Computed values

PET-MAD-S 1.6 (machine-learned potential) predicts that monoclinic SnSi5C6 [Pm] has a mean atomic volume of 11.2 Å³/atom. DFT-PBE gives wolframite-type WZnO4 a mean atomic volume of 11.4 Å³/atom. In the lab, it shows a volume of 11.07 Å³/atom (293 K, diffraction). DFT-PBE gives orthorhombic Co3Ir3HfAs4 [Amm2] a mean atomic volume of 14.5 Å³/atom. DFT-PBE predicts that AlIn5N2As3Sb [P1] has a mean atomic volume of 24.1 Å³/atom.